| Compound | Symmetry | Case | Functional | Remark | Result | measured |
|---|---|---|---|---|---|---|
| ScAgSe2 | P-3m1 | -0.75% biaxial strain parallel to (0001) | DFT-PBEsol | without LO-TO splitting | highest phonon wavenumber at q = 0 (without LO–TO splitting) 264 cm-1 | - |
| ReC2 | P63/mmc | - | DFT-PBEsol | without LO-TO splitting | highest phonon wavenumber at q = 0 (without LO–TO splitting) 640 cm-1 | - |
| α-Zr2N2S | - | P = 2 GPa | DFT-PBEsol | - | atomic volume 14.1 Å^3/atom | Zr2N2S (P-3m1) at ambient pressure: volume = 14.43 Å³/atom (diffraction) |
| 3C-SiC | - | uniaxial strain ∥ [001]: +2%, transverse dimensions constant | HSE06@PBE | - | calculated bandgap 2.16 eV | unstrained SiC (β (cubic, diamond-type), F-43m): band gap = 2.2 eV |